First-principles data

Task: estimate the GFN1-xTB (tight binding) result for CuPt7 in Fm-3m (uniaxially strained by -0.5% along [110]).
Answer: atomic volume 17 Å³ per atom
Experiment gives unstrained CuPt7 (Fm-3m) a volume of 14.77 Å³/atom (diffraction).